As measured, MnZn3 (Pm-3m) has a = 3.85 Å (L1_2, alpha, stable below 320 C). According to DFT (LDA), MnZn3 in Pm-3m has a density of 8.540 g/cm³, a mean distance to the nearest neighbour of 2.584 Å, a lattice constant a of 3.655 Å and a mean distance from the Zn site to its 12 nearest neighbours of 2.584 Å.
According to DFT (PBE), AgNiAl$_{2}$ in P$\bar{6}$m2, #187 has a volume of 14.8 Å³/atom.
According to DFT (PBEsol), MgMnCo2Ag2 in P21/m has a net magnetic moment of 0.82 μB/atom.
According to DFT (PBE), Ta$_{2}$NbN$_{3}$ in Pmc2$_{1}$, #26 (+1% equibiaxial strain in (100)) has a calculated band gap of 0.00 eV.
When KI (Fm-3m) is measured, the volume is 44.09 Å³/atom (diffraction). According to MACE-MPA-0 (machine-learned potential), B2 potassium iodide has a volume of 41.1 Å³/atom.
According to DFT (r2SCAN), Ga$_{7}$Te$_{10}$ in R32, #155 (P = 4 GPa) has a hole mass (harmonic mean over directions) of 1.369 m_e.
According to DFT (LDA), a sheet of CdI2 has a mean electron effective mass of 0.42 m_e.
According to DFT (LDA), CdZrCSe in P3m1, #156 (-1% uniaxial strain parallel to [0001]) has an energy relative to the unstrained cell of 0.560 meV/atom and a uniaxial stress, positive in tension of -0.856 GPa.
According to DFT (PBE), Ni2FeSi in Fm-3m (on the lattice of Ru2FeSi) (remark: without LO-TO splitting) has a highest zone-center phonon frequency of 192 cm-1.
According to DFT (PBE), AuCu$_{3}$Ge$_{4}$ in P2/m, #10 (+3% uniaxial strain parallel to [100]) has a density of states within about 0.2 eV of the Fermi level of 0.354 states/eV per atom.
According to MACE-MPA-0 (machine-learned potential), Y2HfSiO7 in Cm has a volume of 14.9 Å³/atom.
At the DFT (r2SCAN) level, Th$_{2}$CeO$_{6}$ in Immm, #71 (-0.8% uniaxial strain parallel to [001]) shows a calculated band gap of 2.18 eV.
At the DFT (LDA) level, InGa$_{3}$O$_{6}$ in R3, #146 (-1.5% equibiaxial strain in (0001)) (remark: doubtful) shows a hole mass (harmonic mean over directions) of 1.377 m_e.
According to DFT (r2SCAN), Hf$_{2}$TiO$_{6}$ in P$\bar{3}$m1, #164 has a mean electron effective mass of 2.21 m_e.
According to WC, HZO in I4$_{1}$/a, #88 has a calculated band gap of 4.26 eV.
According to rev-vdW-DF2, WMoSeTe$_{3}$ in P3m1, #156 (-2.25% equibiaxial strain in (0001)) (remark: without LO-TO splitting) has a highest zone-center phonon frequency of 315 cm-1.
At the DFT (PBE) level, HfSnSi$_{2}$O$_{8}$ in I$\bar{4}$m2, #119 shows a lattice constant a of 6.608 Å, a lattice constant c of 6.055 Å, a density of 6.046 g/cm³, a mean distance to the nearest neighbour of 1.724 Å, a shortest distance from Sn to its first shell of neighbours of 2.133 Å and a longest distance from Sn to its first shell of neighbours of 2.295 Å.
According to revTPSS, rocksalt barium oxide in Fm$\bar{3}$m, #225 (P = 2 GPa) has a hole mass (harmonic mean over directions) of 0.991 m_e.
According to PBE+D3(BJ), MoReTe$_{4}$ in Cm, #8 ([010] axis strained by -1.5%, remaining dimensions unchanged) has a density of states within about 0.2 eV of the Fermi level of 0.416 states/eV per atom, an energy relative to the unstrained cell of 2.432 meV/atom and a uniaxial stress, positive in tension of -2.167 GPa.
At the WC level, double perovskite Ba$_{2}$YBiO$_{6}$ in Fm$\bar{3}$m, #225 (P = 2.5 GPa) shows a calculated band gap of 2.44 eV.
According to DFT (r2SCAN), Ti$_{2}$V$_{2}$CN in C2/m, #12 (+1% equibiaxial strain in (001)) has a calculated band gap of 0.00 eV.
As measured, SnO2 (P42/mnm) has a volume of 11.92 Å³/atom (diffraction). At the PW91 level, anatase-type tin dioxide in I4$_{1}$/amd, #141 shows a volume of 14.8 Å³/atom.
According to DFT (PBE), Ni$_{4}$GeSi in P$\bar{6}$m2, #187 has a formation energy of -0.38 eV/atom.
At the DFT (PBEsol) level, FeCo2Pd in P4/mmm shows a volume of 11.9 Å³/atom.
At the PET-OMAD-S+D3(BJ) (machine-learned potential) level, ZrSSe in P3m1, #156 (-1.2% uniaxial strain parallel to [11$\bar{2}$0]) shows a volume of 21.4 Å³/atom.
At the vdW-DF-cx level, Mg$_{5}$S$_{4}$Se in R3m, #160 shows a formation energy of -1.55 eV/atom.
According to DFT (PBE), a sheet of NbSe2 (-1.5% biaxial strain in its plane) has a mean distance to the nearest neighbour of 2.603 Å, a height between the outermost atoms of 3.391 Å, a shortest distance from Nb to its first shell of neighbours of 2.603 Å and a longest distance from Nb to its first shell of neighbours of 2.603 Å.
According to DFT (LDA), A15 V3Sn in Pm-3n has a density of states within about 0.2 eV of the Fermi level of 1.543 states/eV per atom.
According to DFT (PBE), YNbCS in R3m, #160 (P = 6 GPa) has a density of states within about 0.2 eV of the Fermi level of 0.271 states/eV per atom and a mean Fermi velocity of 3.359 10⁵ m/s.
According to DFT (PBEsol), a two-dimensional structure of InGaSSe (in-plane ε$_{xx}$ = ε$_{yy}$ = +1.5%) (remark: without LO-TO splitting) has a highest zone-center phonon frequency of 298 cm-1.
According to PET-OMat-S (machine-learned potential), TaVC$_{2}$ in P4/mmm, #123 has a volume of 10.3 Å³/atom.
At the DFT (PBEsol) level, PtNiSi$_{2}$ in Pm, #6 (applied [100]–[010] shear of +4.5%) shows a density of states within about 0.4 eV of the Fermi level of 0.290 states/eV per atom, an energy relative to the unstrained cell of 7.970 meV/atom and a shear stress of 4.173 GPa.